Calculated properties

Within PBE+U, YFeO3 (Pm-3m) is found to have a net moment of 0.98 μB per atom.
As measured, CdS (hexagonal (greenockite)) has a band gap of 2.42 eV (direct). Within DFT-PBE, CdS (P63mc) is found to have a calculated band gap of 1.16 eV.
Within DFT-PBEsol, InYAl2N4 (P-42m) ((110) biaxial strain, ε = +0.5%) is found to have a mean electron mass of 0.21 electron masses.
tetragonal PbTiO3 (P4mm) (using the BaTiO3 cell parameters) was studied in GW (G0W0 from PBE), where its calculated smallest direct gap equals 3.827 eV.
Within DFT-PBEsol, B2 CoGa (-4.5% biaxial (001) strain at constant perpendicular cell length) (remark: doubtful: differences from other cells or methods may come from unequal k-meshes, smearings or other settings; without LO-TO splitting) is found to have a top optical phonon of 304 cm⁻¹.
WNb3 (P4/mmm) ((100) biaxial strain, ε = +0.8%) was studied in PET-OMat-S (machine-learned potential), where its volume equals 17.7 Å³ per atom.
Within DFT-PBE, TaNbO5 (I4mm) is found to have a volume of 19.2 Å³ per atom.
Within DFT-PBE, In2Ag3Sn2 (C2/m) is found to have a volume of 22.7 Å³ per atom.
In2PAs (P3m1) (P3m1 ordered phase, 17% dissimilar pairs) was studied in DFT-PBEsol, where its lattice constant a equals 4.223 Å, its lattice constant c equals 20.71 Å, its density equals 5.224 g/cm³ and its mean distance to the nearest neighbour equals 2.573 Å.
Within DFT-PBEsol, W3MoO12 (P4) is found to have an energy of formation of -2.14 eV per atom.
A 2D slab of MoSSe (-0.8% in-plane uniaxial strain perpendicular to the shortest lattice vector) was studied in DFT-PBE, where its mean electron mass equals 0.53 electron masses.
Within PET-OMat-S (machine-learned potential), In5PSb4 (R3m) (shear strain of +4.5% between the [0001] and [1-100] directions) is found to have an energy relative to the unstrained cell of 3.325 meV/atom and a shear stress of 0.711 GPa.
Within HSE06@PBE, Ga5Al5C6N2 (P3m1) is found to have a calculated smallest direct gap of 2.070 eV.
CuMnVF6 (P42nm) was studied in MACE-MPA-0 (machine-learned potential), where its volume equals 13.3 Å³ per atom.
ZrPtS4 (C2/m) was studied in PET-OMat-S+D3(BJ) (machine-learned potential), where its bulk modulus equals 43 GPa.
Ti2N2O (Cmc21) ((010) biaxial strain, ε = +1.5%) was studied in GLLB-SC, where its calculated band gap equals 3.76 eV.
BaAgVF6 (P-31c) was studied in PBE+U, where its largest spin moment on one atom equals 1.900 μB.
Within DFT (LDA), CdSnO2 (P4mm) (remark: doubtful: it includes the strain energy of another functional's geometry) is found to have an energy of formation of -1.17 eV per atom.
Within GFN1-xTB (tight binding), GeSi3 (P-4m2) ((100) biaxial strain, ε = +1%) (remark: doubtful: the gap is so narrow that the bands may be crossed or inverted) is found to have a calculated smallest direct gap of 0.373 eV.
Sr3HfZr2O9 (P4/mmm) (-1% uniaxial strain along [001]) was studied in DFT-r2SCAN, where its lattice constant a equals 4.143 Å, its lattice constant c equals 12.29 Å, its density equals 6.047 g/cm³, its mean distance to the nearest neighbour equals 2.227 Å, its shortest distance from Hf to its first shell of neighbours equals 2.027 Å and its longest distance from Hf to its first shell of neighbours equals 2.071 Å.
AgCuS (Cmcm) ((010) biaxial strain, ε = -2.4%) was studied in DFT-PBE, where its lowest optical phonon at the zone centre (negative if imaginary) equals 38.59 cm⁻¹.
Within DFT-r2SCAN, La2Mn3Ir3Ge4 (P2/m) is found to have a net moment of 0.68 μB per atom.
When BP (F-43m) is measured, the Poisson's ratio is 0.19, the Vickers hardness is 33 GPa (indentation) and the Debye temperature is 985 K. wurtzite BP was studied in MACE-MPA-0 (machine-learned potential), where its elastic constant C44 equals 81.37 GPa, its Poisson's ratio (Hill average) equals 0.217, its Vickers hardness (empirical estimate) equals 15.35 GPa, its longitudinal speed of sound in a polycrystal equals 9.773 km/s, its transverse speed of sound in a polycrystal equals 5.877 km/s and its elastic Debye temperature equals 850.4 K.
K4SbTaO6 (P3) (-3% uniaxial strain along [0001]) was studied in DFT-r2SCAN, where its volume equals 16.7 Å³ per atom.
Within PBE0, TlGaTi2S6 (Pmm2) is found to have a calculated band gap of 1.71 eV.
Within DFT-r2SCAN, gamma′-Fe4C is found to have a net moment of 2.08 μB per atom.
Within DFT-r2SCAN, AlNi (R-3m) is found to have a density of states within about 0.2 eV of the Fermi level of 0.374 states/eV per atom and a mean Fermi velocity of 6.710 10⁵ m/s.
Within DFT (LDA), WO2Cl (P4/mmm) ((001) biaxial strain, ε = +1.6%) (remark: doubtful: the k-mesh, or the interpolation on it, may be too coarse) is found to have a lattice constant c of 4.743 Å, a shortest distance from Cl to its first shell of neighbours of 2.371 Å, a longest distance from Cl to its first shell of neighbours of 2.371 Å and a strain normal to the (001) plane of -0.533 %.
As measured, NaBiO3 (R-3) has a volume of 14.31 Å³/atom (diffraction). ilmenite NaBiO3 (R-3) was studied in PET-MAD-S 1.6 (machine-learned potential), where its volume equals 14.3 Å³ per atom.
W2MoReS8 (P-6m2) (shear strain of +4.5% between the [1-100] and [0001] directions) was studied in PBE+D3(BJ), where its density of states within about 0.4 eV of the Fermi level equals 0.256 states/eV per atom, its spin polarisation near the Fermi level equals 13.37 %, its largest spin moment on one atom equals 0.240 μB, its energy relative to the unstrained cell equals 2.311 meV/atom and its shear stress equals 0.866 GPa.
Within MACE-MPA-0 (machine-learned potential), InGaB2N4 (Amm2) is found to have a volume of 9.4 Å³ per atom.
A 2D slab of InBr was studied in DFT-HSE06, where its electron affinity equals 2.38 eV.